{"formula": "Ru5Mo", "sg": "No. 65", "xc": "SevenNet-0 (machine-learned potential)", "cell volume per atom [A^3/atom]": 14.3}
{"formula": "Sr2Pd4As3Pb", "sg": "P-4m2", "xc": "PET-MAD-S 1.6 (machine-learned potential)", "bulk modulus B_0 [GPa]": 85}
{"formula": "face-centered cubic Ar", "xc": "r2SCAN+D3(BJ)", "electron effective mass [m_0]": 0.57, "measured": "electron mass = 0.5 m_e (solid, from Wannier series of Xe impurity, impurity exciton spectra)"}
{"formula": "PbBeMgGeAs4", "sg": "No. 5", "xc": "PBEsol", "heat of formation [eV/atom]": -0.09}
{"formula": "SiO2", "sg": "No. 9", "case": "+1.5% [010]/[001] shear strain", "xc": "HSE06", "remark": "doubtful", "hole effective mass (harmonic mean over directions) [m_0]": 2.139}
{"formula": "InTlCl6", "sg": "No. 5", "case": "-3.6% biaxial strain in (001), no Poisson relaxation", "xc": "PBEsol+D3(BJ)", "computed band gap [eV]": 2.60}
{"formula": "Al2W3Ti3C4", "sg": "No. 156", "case": "ε_[0001] = -1.6%, uniaxial", "xc": "r2SCAN", "cell volume per atom [A^3/atom]": 12.1}
{"formula": "MgPt2Al", "sg": "P4/mmm", "case": "+1% uniaxial strain along [001]", "xc": "sX-LDA", "DOS within ~0.2 eV of E_F [states/eV per atom]": 0.290, "Fermi-surface average of v_F [10⁵ m/s]": 7.846}
{"formula": "Ni3CoMgO8", "sg": "No. 166", "xc": "r2SCAN+rVV10", "DOS within ~0.4 eV of E_F [states/eV per atom]": 0.643}
{"formula": "AgPd2Eu2", "sg": "No. 15", "xc": "PBEsol", "cell volume per atom [A^3/atom]": 21.9}
{"formula": "MoW6Ta", "sg": "No. 123", "xc": "EAM (force field)", "lowest zone-center optical phonon frequency (negative if imaginary) [cm⁻¹]": 124.7}
{"formula": "Sn2FeLiO6", "sg": "No. 146", "case": "parallel magnetic moments", "xc": "SCAN+rVV10", "net spin moment [μB per atom]": 0.50}
{"formula": "Cd4STe3", "sg": "P3m1", "xc": "Stillinger-Weber (force field)", "cell volume per atom [A^3/atom]": 31.5}
{"formula": "Ti3Ga2", "sg": "P4/mbm", "xc": "HSE06", "lowest zone-center optical phonon frequency (negative if imaginary) [cm⁻¹]": 114.7}
{"formula": "SnAgZr", "sg": "No. 62", "xc": "PET-OMAD-S (machine-learned potential)", "cell volume per atom [A^3/atom]": 20.1}
{"formula": "C", "sg": "R-3m", "xc": "HSE12s", "computed band gap [eV]": 0.00, "measured": "C (diamond, Fd-3m): band gap = 5.5 eV"}